ZnNi$_2$Au (I$\bar{4}$m2) by PBEsol → ⟨ρλ⟩ (orientational average) 9.256 10⁻¹⁶ Ω m², ab-plane ρ × λ 10.14 10⁻¹⁶ Ω m², c-axis resistivity scaling figure of merit (ρ$_{0λ}$) 7.879 10⁻¹⁶ Ω m², Poisson's ratio (Hill) 0.362, aggregate compressional wave velocity V$_P$ 4.583 km/s, transverse acoustic velocity v$_T$ in polycrystalline form 2.133 km/s
Al$_8$CdCaO$_{14}$ (C2), under uniaxial strain of +0.75% in the [010] direction by PBEsol (remark: without LO-TO splitting) → highest Γ-point phonon frequency 902 cm⁻¹
CoLuH$_6$ (R$\bar{3}$m), +1.5% (0001) biaxial strain by PBEsol (remark: without LO-TO splitting) → highest Γ-point phonon frequency 2001 cm⁻¹
CuMoTiHf (Imm2) by r²SCAN → a-axis lattice constant 4.505 Å, b-axis lattice constant 4.507 Å, lattice parameter c 6.370 Å, crystallographic density D$_x$ 9.909 g/cm^3, mean NN distance 2.758 Å, mean separation ⟨d⟩ between molybdenum and its 8 closest neighbors 2.759 Å
CdCsP (P$\bar{6}$m2) by PET-OMat-S (machine-learned potential) → lowest Γ-point phonon frequency excluding acoustic modes (imaginary reported as negative) 56.04 cm⁻¹
CoPt3 (Pm-3m), -3% biaxial strain in the (001) plane by PBEsol → net spin moment 0.67 μ_B/atom [measured: unstrained Co0.25Pt0.75 (Pm-3m): saturation moment per atom = 0.61 μB]
Ba3CdN2O (P4/mmm) by PBEsol → lowest Γ-point phonon frequency excluding acoustic modes (imaginary reported as negative) 38.36 cm⁻¹
cubic perovskite MgCsCl$_3$ (Pm$\bar{3}$m) by LDA → hole effective mass (harmonic mean over directions) 1.256 m₀
MgCd2HgSe4 (I-42m), +1.2% biaxial strain in the (001) plane by r²SCAN → lowest Γ-point phonon frequency excluding acoustic modes (imaginary reported as negative) 34.88 cm⁻¹
Ni2AuGa (Fm-3m) by PBEsol → lowest Γ-point phonon frequency excluding acoustic modes (imaginary reported as negative) 151.6 cm⁻¹
WNb$_3$B$_4$ (Cm) by HSE06 → lowest Γ-point phonon frequency excluding acoustic modes (imaginary reported as negative) 184.9 cm⁻¹
Zn$_2$HgCd$_3$Te$_6$ (P3m1), under 1.5 GPa by PBEsol → cell volume per atom 31.1 A^3/atom
GaTi$_2$S (R3m) by SevenNet-l3i5 (machine-learned potential) → lowest Γ-point phonon frequency excluding acoustic modes (imaginary reported as negative) 125.2 cm⁻¹
Al$_2$Ga$_2$N$_3$P (P3m1) by r²SCAN → ΔE$_f$ -0.85 eV atom⁻¹
ordered AlAs$_{0.5}$Sb$_{0.5}$ (Pmm2) by PBEsol → cell volume per atom 25.8 A^3/atom
ordered Sn$_{0.25}$Si$_{0.75}$ (Fmm2) by PBEsol → bulk modulus K 69 GPa
CsBrF$_6$ (R$\bar{3}$m), +1.5% (11$\bar{2}$0) biaxial strain by SG4 → cell volume per atom 20.7 A^3/atom [measured: unstrained CsBrF6 (R-3): volume = 17.48 Å³/atom (diffraction)]
rock-salt BaO (Fm$\bar{3}$m) by r2SCANh → computed direct gap E$_g$,dir 3.135 eV [measured: smallest direct gap = 3.98 eV (NaCl type, single crystal, 2 K, direct gap at X point)]
ordered Sn$_{0.125}$Si$_{0.375}$Ge$_{0.5}$ (R3m) by PBEsol → lowest Γ-point phonon frequency excluding acoustic modes (imaginary reported as negative) 44.53 cm⁻¹
ordered Sc$_2$Si$_{0.5}$Ge$_{0.5}$S (I$\bar{4}$m2), cell parameters taken from Y$_4$SiGeS$_2$ by HSE06 → computed band gap 0.00 eV
Zn$_7$Se$_2$Te$_5$ (R3m) by HSE06 → ΔE$_f$ -0.67 eV atom⁻¹
AlYCO (R$\bar{3}$m) by r²SCAN (remark: without LO-TO splitting) → highest Γ-point phonon frequency 771 cm⁻¹
ordered Ba$_{0.5}$Ca$_{0.5}$AuP (P$\bar{3}$m1) by PBEsol (remark: without LO-TO splitting) → highest Γ-point phonon frequency 236 cm⁻¹
LiSeSbS (Pm), on the lattice of LiSeAsS by PBEsol (remark: without LO-TO splitting) → highest Γ-point phonon frequency 331 cm⁻¹
W2TaVC2 (Cm) by PET-OMat-S (machine-learned potential) → cell volume per atom 12.6 A^3/atom
MoSi2-type AlAu$_2$, +0.5% (001) biaxial strain by EAM (force field) → energy relative to the unstrained structure 0.192 meV per atom, average in-plane normal stress (+ tensile, − compressive) 0.361 GPa
Na2Ga2O2SSe (Pm), -1% biaxial strain in the (001) plane by HISS → computed direct gap E$_g$,dir 4.090 eV
TaGe (Cmcm), cell parameters taken from HfGe by r²SCAN → D(E) averaged from about 0.2 eV below to about 0.2 eV above E$_F$ 0.613 states/eV per atom, directionally averaged bare plasma frequency 5.285 eV, ⟨ρλ⟩ (orientational average) 10.57 10⁻¹⁶ Ω m²
Ga$_2$Mg$_2$S$_5$ (P$\bar{3}$m1) by r2SCAN+D3(BJ) → ΔE$_f$ -1.29 eV atom⁻¹
SrFe2O6 (P-31m) by PBEsol+U+SOC (remark: not the ground state; doubtful) → hole effective mass (harmonic mean over directions) 2.118 m₀
Ta3Fe (P4/mmm) by HSE06 → cell volume per atom 16.7 A^3/atom
CuNa$_2$KO$_2$ (I4/mmm) by LDA (remark: doubtful: it includes the strain energy of another functional's geometry) → ΔE$_f$ -1.28 eV atom⁻¹